Computed values

- CuFeS2 in P-42m: r2SCAN theoretical least direct gap 0.92 eV [measured: CuFeS2 (I-42d): smallest direct gap = 0.76 eV (film, spectroscopic ellipsometry)]
- ordered Rb1.5K1.5AgO in R-3m: HSE06 theoretical least direct gap 1.27 eV
- NaAgThS3 in C2/m: r2SCAN+rVV10 theoretical least direct gap 2.14 eV
- Rb3P7 (trirubidium heptaphosphide) in P4_1: HSE06 theoretical least direct gap 3.14 eV, density 2.44 g/cm³, energy above competing phases -45 meV/atom